KScSe2 (space group R-3m) by B3PW91 => theoretical E_g 2.73 eV
Cu2In2Se3S (space group C2), at 4 GPa by HSE06 => volume per atom 22.7 Å^3/atom
Ge3Al5 (space group Cmmm) by HSE06 (remark: doubtful: it relaxed to a cell whose proportions differ from the given one's by over 8%) => average DOS within approximately ±0.2 eV of the Fermi level 0.329 states/eV per atom
CsAuZnTe2 (space group Cmme) by rev-vdW-DF2 => volume per atom 35.1 Å^3/atom
RuBiSe (space group P21/c) by HSE06 => theoretical E_g 0.94 eV
MgHfIrTl (space group F-43m) by WC => electron band mass 1.04 m₀
Zr2TiAu (space group P4/mmm) by PBEsol (remark: without LO-TO splitting) => highest-frequency Γ mode without LO–TO splitting 244 cm^-1
ordered BeZn0.5Cd0.5Se2 (space group I-4) by PBEsol => volume per atom 20.5 Å^3/atom
ordered Ga0.625Al0.375Sb0.5As0.5 (space group Amm2) by PBEsol => volume per atom 25.7 Å^3/atom
CdSbO2F (space group P21/m), +0.5% biaxial strain in the (100) plane by r²SCAN+D3(BJ) => lowest zone-centre optic mode frequency (negative when imaginary) 19.52 cm^-1
La3Y3Bi3Te2Se (space group Cm) by r²SCAN+SOC => average DOS within approximately ±0.4 eV of the Fermi level 0.474 states/eV per atom
C2HgN2 (space group I-42d) by rVV10 (remark: without LO-TO splitting) => highest-frequency Γ mode without LO–TO splitting 2188 cm^-1; vs observed: highest zone-centre phonon = 2194 cm⁻¹ (infrared spectroscopy)
HfZrSnS6 (space group R3) by r²SCAN+D3(BJ) (remark: without LO-TO splitting) => highest-frequency Γ mode without LO–TO splitting 332 cm^-1
In2BaCl2Br2 (space group C2/m), on the lattice of In2PbCl2Br2 by M08-HX => theoretical E_g 4.80 eV
Y2TeH4 (space group R-3m) by AM05 => formation energy -0.83 eV atom⁻¹
tetragonal perovskite KNbO3, -1.5% uniaxial strain along [001] by HSE06 => volume per atom 12.8 Å^3/atom; vs observed: unstrained KNbO3 (P4mm): volume = 12.98 Å³/atom (diffraction)
AuTeH (space group P-1) by rVV10 => Debye temperature Θ_D from the average sound velocity 116.9 K
CsSnFBr2 (space group P21/m) by r²SCAN+SOC (remark: doubtful) => m_h* (harmonic average over directions) 1.132 m₀
ordered Mg0.5Cd0.5S (space group R3m), +0.75% biaxial strain in the (0001) plane by DD-PBE0 => theoretical minimum direct band gap 3.244 eV
zinc-blende HgTe, +2.4% biaxial strain in the (001) plane by SOGGA (remark: without LO-TO splitting) => highest-frequency Γ mode without LO–TO splitting 111 cm^-1; vs observed: HgTe (zinc blende, F-43m): highest zone-centre phonon = 116 cm⁻¹ (film, 1.5 K, resonant Raman scattering)
BaSrAg (space group I4mm) by PBEsol => basal-plane ρλ 16.43 10⁻¹⁶ Ω m², ρλ product along [001] 19.46 10⁻¹⁶ Ω m², isotropic Poisson ratio (VRH) 0.262, polycrystalline P-wave velocity 2.619 km s⁻¹, v_t (polycrystal) 1.487 km s⁻¹, Debye temperature Θ_D from the average sound velocity 146.6 K
ordered Hf0.5Zr0.5B2 (space group Pmmm) by WC => average DOS within approximately ±0.2 eV of the Fermi level 0.093 states/eV per atom
Mn7Pd (space group Im-3m) by HSE06 => magnetic moment per atom 3.78 μB/atom
BaNb2F6 (space group P-31m) by MS2 (remark: doubtful: it includes the strain energy of another functional's geometry) => formation energy -2.72 eV atom⁻¹
Ni6In5Sn (space group R32), +1.5% shear strain between [0001] and [1-100] by r2SCAN => average nearest-neighbor distance 2.555 angstrom, minimum distance from Sn to its nearest neighbors 2.569 angstrom, maximum first-shell bond length around tin 2.596 angstrom
Nb3Mo3AgAl (space group Pmm2) by PBEsol => volume per atom 16.2 Å^3/atom
HfCrSi2C4 (space group P3m1) by vdW-DF-cx => theoretical E_g 0.00 eV
Sn3Si4C3 (space group R3m) by r2SCAN (remark: doubtful: the k-mesh, or the interpolation on it, may be too coarse) => lowest zone-centre optic mode frequency (negative when imaginary) 42.54 cm^-1
La2ScSbTe6 (space group Cm) by r²SCAN+D3(BJ) => electron band mass 0.71 m₀
ordered NaBa0.5Sr0.5Bi (space group P-4m2) by N12 => c13 12.37 GPa, c33 36.46 GPa, c44 7.53 GPa, isotropic Poisson ratio (VRH) 0.301, polycrystalline P-wave velocity 2.648 km s⁻¹, v_t (polycrystal) 1.413 km s⁻¹
Ti2HfC (space group P63/mmc) by PET-OMAD-S (machine-learned potential) => formation energy -0.50 eV atom⁻¹
Cs2SeSO5 (space group P1) by TM => formation energy -1.47 eV atom⁻¹